First-principles data

With rev-vdW-DF2, we obtain for Lu2OIBr (C2/m) a volume of 26 Å³ per atom.
When C2H6Cl2SSe (P21) is measured, the volume is 13.97 Å³/atom (100 K, diffraction). Calculations on C2H6Cl2SSe (#4) with SevenNet-l3i5+D3(BJ) (machine-learned potential) (remark: doubtful: it relaxed to a cell whose proportions differ from the given one's by over 8%) yield a volume of 14 Å³ per atom.
With PBEsol, we obtain for Y3Pd2Mg4 (C2/m) a volume of 23 Å³ per atom.
Calculations on Y2Mn3NiSi4 (#115) with PBEsol yield a volume of 15 Å³ per atom.
With PBEsol, we obtain for CeSeF (#129) a volume of 19 Å³ per atom.
Calculations on Nb6MoCo (#47) with r2SCAN yield a volume of 17 Å³ per atom.
With optB86b-vdW, we obtain for ordered In0.2Al0.8P0.4As0.6 (#119) a volume of 23 Å³ per atom.
In experiments on ScVO4 (I41/amd), the volume is 11.79 Å³/atom (296 K, diffraction). Calculations on zircon-type ScVO4 (I41/amd) with HSE06 yield a volume of 12 Å³ per atom.